Simulation summary

AgTlSe₂ [R-3m, no. 166] / HSE06 / cell volume per atom: 23 Å3/atom [measured: AgTlSe2 (P-31m): volume 28.01 Å³/atom (diffraction)]
Si₇C [P-4m2, no. 115] / optB88-vdW / cell volume per atom: 18 Å3/atom
MgAgSb [P6₃mc, no. 186] / LDA / cell volume per atom: 21 Å3/atom [measured: MgAgSb (I-4c2): volume 22.27 Å³/atom (diffraction)]
Al₂InSe₂S₂ [Cm, no. 8] / PBEsol / cell volume per atom: 20 Å3/atom